{"compound": "Pb2CdSnTe4", "space_group": "Cccm", "system": "-1.6% uniaxial strain along [100]", "method": "DFT (PBEsol)", "density of states within about 0.4 eV of the Fermi energy [states/eV per atom]": 0.133, "E_strained − E_unstrained [meV atom⁻¹]": 1.326, "longitudinal stress in uniaxial tension (+) or compression (−) [GPa]": -0.808}
{"compound": "WCo5Pd2", "space_group": "Fmmm", "method": "DFT (PBEsol)", "density of states within about 0.2 eV of the Fermi energy [states/eV per atom]": 1.256, "spin polarization ratio near the Fermi energy [%]": -50.57, "maximum local spin moment [μB]": 1.312}
{"compound": "Ra2LaOsO6", "space_group": "Fm-3m", "system": "+3% biaxial strain in the (001) plane", "method": "MS1", "energy at which optical absorption first reaches 10 per micrometre [eV]": 2.959, "reflectance (589 nm) [%]": 18.19, "refractive index n (λ = 589 nm)": 2.487, "imaginary refractive index (589 nm)": 0.006, "refractive index n (λ = 193 nm)": 2.659, "imaginary refractive index (193 nm)": 1.317}
{"compound": "orthorhombic Au9CuAg2", "space_group": "Cmmm, no. 65", "method": "DFT (PBEsol)", "formation enthalpy [eV atom⁻¹]": -0.02}
{"compound": "rhombohedral W5Al2C3", "space_group": "R-3m, no. 166", "method": "r2SCAN meta-GGA", "cell volume per atom [Å^3/atom]": 12.7}
{"compound": "Hf2Co6B", "space_group": "Fm-3m", "system": "-0.75% biaxial strain in the (001) plane", "method": "DFT (PBEsol)", "crystallographic density D_x [g/cc]": 11.79, "mean nearest-neighbour distance [Å]": 2.084, "shortest B–neighbor distance in the first coordination shell [Å]": 1.931, "distance from B to its farthest first-shell neighbor [Å]": 1.945, "perpendicular strain ε_⊥ along the (001) normal [%]": 0.701}
{"compound": "trigonal Ta4Cr2C3", "space_group": "P3m1, no. 156", "method": "r2SCAN meta-GGA", "cell volume per atom [Å^3/atom]": 12.5}
{"compound": "rhombohedral Se", "space_group": "R-3, no. 148", "system": "pressure: 1.5 GPa", "method": "DFT-LDA", "electron effective mass [m₀]": 0.34}
{"compound": "rhombohedral Al7As4Sb3", "space_group": "R3, no. 146", "method": "r2SCAN meta-GGA", "cell volume per atom [Å^3/atom]": 25.5}
{"compound": "monoclinic HSbTe2", "space_group": "C2/m, no. 12", "method": "rev-vdW-DF2", "median optical excitation energy [eV]": 2.371}
{"compound": "C6H14Cl4CoN2", "space_group": "P21/c", "method": "HSE06+D3", "maximum local spin moment [μB]": 2.640}
{"compound": "CsCl-type TlBr", "space_group": "Pm-3m", "method": "GW (G0W0 from HSE06)", "computed minimum direct band gap [eV]": 3.485, "expt.": "smallest direct gap = 3.05 eV (optical)"}